Compound  Space group  Case  Theory  Remark  Result  experimental value
GaAl2P3(11-20)  P3m1, no. 156  9.7 Å thick layer  revPBE  -  CBM depth below vacuum 4.42 eV  -
ordered ScAl0.5Ga0.5O3  R3, no. 146  -  HSE03  doubtful: it includes the strain energy of another functional's geometry  formation energy referenced to the R-3 phases of ScAlO3 and ScGaO3 1.715 meV atom⁻¹  -
ordered SnSe0.5Te0.5  R-3m, no. 166  neutral Se vacancy (V_{Se}), 28-site supercell, all Δμ = 0 relative to the elemental phases  DFT (PBE)  doubtful: it includes the strain energy of another functional's geometry  formation energy 1.57 eV  -
InYAl2N4(11-20)  P3m1, no. 156  6.8 Å thick layer  PBE0@PBE  -  CBM depth below vacuum 2.49 eV  -
CaGaGe  P6_3/mmc, no. 194  As substitutional on Ge (As_{Ge}), 1-in-12 replacement  DFT (PBEsol)  -  substitutional energy -0.06 eV  -
ordered Sn0.5Si0.5C  P6_3mc, no. 186  -  DFT (PBE)  -  G_VRH 115.6 GPa; Young's modulus (Voigt–Reuss–Hill average) 278.7 GPa; single-crystal elastic constant C11 319.2 GPa; single-crystal elastic constant C12 86.57 GPa  -
orthorhombic silver aluminium oxide(0 1 0)  -  6.9 Å thick layer  RPBE  -  calculated smallest direct gap 1.209 eV  -
AlBN2(0 1 0)  Pmc2_1, no. 26  15.0 Å thick layer  HSE06@PBE  -  CBM depth below vacuum 2.85 eV  -
CdHg3Te4  P-43m  -  r2SCAN meta-GGA  -  bulk modulus B_0 40 GPa  -
TiSeTe  -  Sb substitutional on Te (Sb_{Te}) in a sheet, 1-in-12 replacement  DFT (PBE)  -  calculated HOMO-LUMO gap 0.000 eV  -
ZrTa2C3(10-10)  P-3m1, no. 164  8.3 Å thick layer  DFT (PBEsol)  -  density of states N(E) averaged over approximately E_F ± 0.2 eV 0.341 states/eV per atom  -
TiIn  P-6m2, no. 187  -  r2SCAN meta-GGA  doubtful: it includes the strain energy of another functional's geometry  E_f -0.12 eV atom⁻¹  -
face-centered cubic aluminium(1 1 1)  -  9.2 Å thick layer  rSCAN  -  density of states N(E) averaged over approximately E_F ± 0.2 eV 0.435 states/eV per atom  -
body-centered cubic wolfram(1 1 1)  -  7.4 Å thick layer  DFT (PBE)  -  density of states N(E) averaged over approximately E_F ± 0.2 eV 0.952 states/eV per atom  -
YScSi2O7  C2, no. 5  Al substitutional on Si (Al_{Si}), 1-in-6 replacement  PBE0  -  calculated maximum gap around the Fermi energy 4.927 eV; calculated HOMO-LUMO gap 2.431 eV; net spin magnetic moment per cell 1 Bohr magnetons; maximum spin magnetic moment on a single atom 0.635 Bohr magnetons  -
wurtzite zinc monoxide(10-10)  -  8.4 Å thick layer  PBEsol+D3(BJ)  -  CBM depth below vacuum 4.55 eV  electron affinity 4.6 eV ((10-10) face)
ordered K0.8Na0.2Cl(1 0 0)  C2/m, no. 12  19.1 Å thick layer  DFT-LDA  doubtful: the pseudopotential, basis or grid may have caused an error  calculated band gap 4.39 eV  -
MoReS4  C2/m, no. 12  two-dimensional crystal, 1-layer  PBE+D3(BJ)  -  workfunction 4.47 eV  -
thallium gallium ditelluride(1 0 1)  I4/mcm, no. 140  10.5 Å thick layer  DFT (PBEsol)  -  average nearest-neighbor distance ⟨d_NN⟩ 2.757 Å; slab thickness d between the centres of the outermost atoms 8.936 Å; shortest interatomic distance d_min 2.478 Å  -
MnFePtCo(1 1 0)  P4mm, no. 99  8.2 Å thick layer  r2SCAN meta-GGA  doubtful: it includes the strain energy of another functional's geometry  surface energy 2.07 J/m^2  -
TiSnS4  P3m1, no. 156  vanadium substitutional on Sn, 1-in-4 replacement  PBE+D3(BJ)  -  length of lattice vector a 3.500 Å; lattice parameter c 11.32 Å; average distance from the dopant site to its 6 nearest neighbors 2.394 Å; lattice volume change on a per-atom basis -3.104 %  -
Si3Ge5  P1  -  DFT-LDA  -  density of states N(E) averaged over approximately E_F ± 0.4 eV 0.152 states/eV per atom; enthalpy of mixing ΔH_mix with respect to pure Ia-3 silicon and Ia-3 germanium 15.89 meV atom⁻¹  -
ordered PtCd0.5Zn0.5  P4/mmm, no. 123  -  DFT (PBEsol)  -  density of states N(E) averaged over approximately E_F ± 0.2 eV 0.234 states/eV per atom; average Fermi velocity 10.46 10⁵ m/s  -
3R-molybdenum(IV) sulfide  -  -  GFN1-xTB (tight binding)  doubtful: it relaxed to a cell whose proportions differ from the given one's by over 8%  calculated maximum gap around the Fermi energy 1.044 eV; calculated HOMO-LUMO gap 1.044 eV  -